{"formula": "monoclinic Fr2Tl3I5", "sg": "C2/m", "case": "(010) slab, 5.1 Å thick layer", "xc": "DFT (PBEsol)", "theoretical band gap [eV]": 3.10}
{"formula": "monoclinic ZnAlPS", "sg": "Cm", "xc": "PET-OMat-S (machine-learned potential)", "mean atomic volume [Å^3/atom]": 20.5}
{"formula": "cubic CoCuAl2", "sg": "Fm-3m", "case": "(110) slab, 8.2 Å thick layer", "xc": "r2SCAN meta-GGA", "theoretical band gap [eV]": 0.00}
{"formula": "orthorhombic NbRu3Ni2Al4", "sg": "Amm2", "xc": "DFT (PBEsol)", "mean atomic volume [Å^3/atom]": 13.2}
{"formula": "1T-palladium diselenide", "case": "freestanding sheet, 4-layer slab", "xc": "BEEF-vdW", "work function φ [eV]": 5.44, "experiment": "PdSe2 (puckered pentagonal layered, Pbca): work function = 4.88 eV (film, 20 layers, Kelvin probe force microscopy)"}
{"formula": "cubic Mn7Co", "sg": "Fm-3m", "case": "gallium substitutional on cobalt, 1-in-4 replacement", "xc": "DFT (PBEsol)", "remark": "doubtful", "energy of substitution [eV]": -0.08}
{"formula": "monoclinic PtCu2Al", "sg": "C2/m", "case": "(010) slab, 5.5 Å thick layer", "xc": "DFT-LDA", "theoretical band gap [eV]": 0.00}
{"formula": "thortveitite-type scandium digermanate", "case": "cadmium substitutional on scandium, 1-in-6 replacement", "xc": "DFT (PBEsol)", "total spin magnetic moment of the cell [Bohr magnetons]": 1, "largest local spin magnetic moment μ_spin [Bohr magnetons]": 0.131}
{"formula": "trigonal TiP2O6F2", "sg": "P-3m1", "case": "freestanding sheet, 3-layer slab", "xc": "rVV10", "reciprocal of the direction-averaged inverse hole effective mass [m0]": 1.339}
{"formula": "Rh2NiAl3", "sg": "P4/mmm", "xc": "r²SCAN+SOC", "average DOS within approximately ±0.2 eV of the Fermi level [states/eV per atom]": 0.393}
{"formula": "orthorhombic VNiGe", "sg": "Pnma", "case": "(001) slab, 7.0 Å thick layer", "xc": "OFR2", "remark": "doubtful: it includes the strain energy of another functional's geometry", "surface formation energy [J/m^2]": 2.15}
{"formula": "KF", "sg": "Pm-3m", "case": "(110) surface, 13.5 Å film", "xc": "HLE17", "VBM depth below vacuum [eV]": 7.08, "experiment": "KF (Fm-3m): ionisation energy = 10.44 eV (photoelectric threshold)"}
{"formula": "hexagonal IrRhZn4Si2", "sg": "P-6m2", "xc": "PET-MAD-S 1.6 (machine-learned potential)", "mean atomic volume [Å^3/atom]": 14.5}
{"formula": "cubic Cr3Pd", "sg": "Pm-3n", "xc": "DFT (PBEsol)", "average DOS within approximately ±0.4 eV of the Fermi level [states/eV per atom]": 1.369}
{"formula": "orthorhombic Sc5As4Se", "sg": "Immm", "case": "neutral scandium monovacancy (site 1 of 3), cell size N_atoms = 30", "xc": "HSE06 hybrid DFT", "average DOS within approximately ±0.4 eV of the Fermi level [states/eV per atom]": 0.083}
{"formula": "cubic MnCo2Al", "sg": "Fm-3m", "case": "copper substitutional on manganese, 1-in-8 replacement", "xc": "HSE06 hybrid DFT", "remark": "doubtful: it includes the strain energy of another functional's geometry", "energy of substitution [eV]": 0.21}
{"formula": "rhombohedral BaPt3", "sg": "R-3m", "xc": "r2SCAN meta-GGA", "remark": "doubtful", "average electron speed at the Fermi level [10⁵ m/s]": 6.013}
{"formula": "tetragonal NbNi14Zn", "sg": "P4/mmm", "case": "neutral interstitial hydrogen atom, cell size N_atoms = 32", "xc": "DFT (PBEsol)", "average DOS within approximately ±0.4 eV of the Fermi level [states/eV per atom]": 1.299, "spin polarization ratio near the Fermi energy [%]": -38.53, "total spin magnetic moment of the cell [Bohr magnetons]": 9.466, "largest local spin magnetic moment μ_spin [Bohr magnetons]": 0.718}
{"formula": "tetragonal SrHN", "sg": "I4mm", "case": "(110) slab, 15.9 Å thick layer", "xc": "DFT (PBEsol)", "theoretical minimum vertical band gap [eV]": 1.144}
{"formula": "tetragonal VPdAu", "sg": "I4mm", "case": "(110) slab, 5.8 Å thick layer", "xc": "DFT-LDA", "remark": "doubtful: it includes the strain energy of another functional's geometry", "surface formation energy [J/m^2]": 2.25}
{"formula": "hexagonal Sc2S", "sg": "P6_3/mmc", "case": "(10-10) slab, 5.9 Å thick layer", "xc": "HSEsol", "average DOS within approximately ±0.2 eV of the Fermi level [states/eV per atom]": 0.714}
{"formula": "tetragonal LaAu2In2", "sg": "I4/mmm", "xc": "vdW-DF2", "average DOS within approximately ±0.2 eV of the Fermi level [states/eV per atom]": 0.551}
{"formula": "MAX-phase Ti2AlN", "case": "lithium substitutional on titanium, 1-in-16 replacement", "xc": "DFT (PBEsol)", "energy of substitution [eV]": 2.00}
{"formula": "trigonal KBaSb", "sg": "P31m", "case": "neutral native barium interstitial, cell size N_atoms = 27", "xc": "HSE06 hybrid DFT", "remark": "doubtful: the moment doesn't fit the electron count, so bands are partly filled on this k-mesh", "theoretical largest gap near E_F [eV]": 0.675, "theoretical gap between the highest occupied and lowest unoccupied levels [eV]": 0.000, "total spin magnetic moment of the cell [Bohr magnetons]": 1.75, "largest local spin magnetic moment μ_spin [Bohr magnetons]": 0.073}